Computed values

formula & symmetry & system & method & remark & result & expt. \\
\hline
nickel monosilicide & P4/nmm & fixed PdSi cell & GGA-PBEsol & - & frequency of the lowest Γ-point optical mode (negative values denote imaginary frequencies) 120.3 1/cm & - \\
MgCdSi2Sb4 & I-4 & - & r²SCAN & - & volume per atom 30.3 Å³ per atom & - \\
Al2PAs & Pmn21 & - & GGA-PBEsol & - & polycrystalline shear wave velocity 3.723 km/s; Debye characteristic temperature from elastic data 443.0 K & - \\
Ag3BiTe4 & I-42m & - & PET-OMAD-S (machine-learned potential) & - & G_VRH 7.02 GPa; isotropic Young's modulus in the Voigt–Reuss–Hill (VRH) scheme 19.98 GPa; C11 49.43 GPa; C12 39.75 GPa; C13 40.34 GPa; C33 48.57 GPa & - \\
hafnium monoboride & Cmcm & fixed NbB cell & GGA-PBEsol & - & bulk resistivity at room temperature 15.6 μΩ·cm & - \\
Pt-Ni-Ga compound Pt2NiGa & P4/mmm & sheared by +4.5% between the [001] and [100] axes & HSE12s & doubtful & shear stress τ 4.255 GPa & - \\
anti-ThCr2Si2-type Gd2BiO2 & - & (001)-plane biaxial strain: +1% & r²SCAN & - & N(E) within ~0.2 eV of EF 0.130 states/eV per atom; spin polarization near the Fermi level -3.06 %; maximum site-projected spin moment 6.917 μB; strain-induced change in total energy 2.290 meV/atom; average in-plane normal stress (+ tensile, − compressive) 1.728 GPa & - \\
Gd2Co2Si5Ge & Amm2 & - & GGA-PBEsol & - & total magnetic moment per atom 1.37 μB per atom & - \\
indium gallium aluminum selenide (In2GaAlSe4) & C2 & - & HSE & - & frequency of the lowest Γ-point optical mode (negative values denote imaginary frequencies) 20.40 1/cm & - \\
cobalt chromium telluride (Co2CrTe4) & P-42m & - & BEEF-vdW & not the ground state; doubtful & volume per atom 27.5 Å³ per atom & - \\
pyrite-type magnesium peroxide & - & (001)-plane biaxial strain: -1.5% & SevenNet-0 (machine-learned potential) & - & volume per atom 9.6 Å³ per atom & - \\
MgCd5Se2Te4 & P3m1 & - & r²SCAN+D4 & - & volume per atom 32.4 Å³ per atom & - \\
Au2ZnGeTe4 & I-42m & - & rev-vdW-DF2 & - & volume per atom 31.3 Å³ per atom & - \\
PtCoGeSi & Pmn2_1 & - & GGA-PBEsol & - & frequency of the lowest Γ-point optical mode (negative values denote imaginary frequencies) 79.52 1/cm; λe-ph 0.248; mean free path of electrons at 300 K 9.052 nm & - \\
B3N2P & Imm2 & (100)-plane biaxial strain: +3.6% & AM05 & - & volume per atom 8.1 Å³ per atom & - \\
Mo2STe3 & P-3m1 & - & DFT-LDA & doubtful: it includes the strain energy of another functional's geometry & E_form -0.44 eV atom⁻¹ & - \\
Sc3C2 & P-3m1 & at 10 GPa & r²SCAN & - & volume change -17.36 % & - \\
Ti2NbCu & Fm-3m & - & HISS+SOC & - & calculated band gap 0.00 eV & - \\
NaIF2 & P6_3/mmc & - & r²SCAN & - & volume per atom 20.8 Å³ per atom & - \\
manganese aluminum & Pm-3m & (110)-plane biaxial strain: -1.6% & r²SCAN & - & N(E) within ~0.2 eV of EF 0.523 states/eV per atom; Fermi velocity averaged over the Fermi surface 5.449 10⁵ m/s; spin polarization near the Fermi level -38.44 %; maximum site-projected spin moment 3.306 μB; average in-plane normal stress (+ tensile, − compressive) -3.737 GPa & unstrained MnAl (τ, P4/mmm): ordered moment 1.94 μB (for Mn) \\
4H-zinc sulfide & P6_3mc & +1.6% uniaxial strain parallel to [0001] & PET-OMAD-S (machine-learned potential) & - & directionally averaged lattice thermal conductivity κL at 300 K 34.51 W/(m·K); phonon thermal conductivity κph in the plane normal to c at 300 K 35.24 W/(m·K); lattice contribution to the c-axis thermal conductivity at 300 K 33.05 W/(m·K); mean κ_lat of the monoisotopic crystal at T = 300 K 38.32 W/(m·K) & unstrained ZnS (F-43m): thermal conductivity 18.6 W/(m K) (polycrystal, 99.99% dense, 300 K, steady-state longitudinal heat flow); unstrained ZnS (cubic, F-43m): thermal conductivity 0.27 W/(cm K) (300 K); unstrained ZnS (wurtzite, P63mc): thermal conductivity 27 W/(m K) (in the basal plane) \\
rubidium sodium indium bromide (Rb2NaInBr4) & P2/m & - & rMS-RPBEl & - & calculated direct gap Eg,dir 3.617 eV & - \\
RbKAuAs & Ama2 & - & BLYP & - & electron effective mass m* 0.37 m_e & - \\
cubic perovskite CsYbCl3 & Pm-3m & +2.4% uniaxial strain along [110] & r²SCAN & - & frequency of the lowest Γ-point optical mode (negative values denote imaginary frequencies) 37.40 1/cm & - \\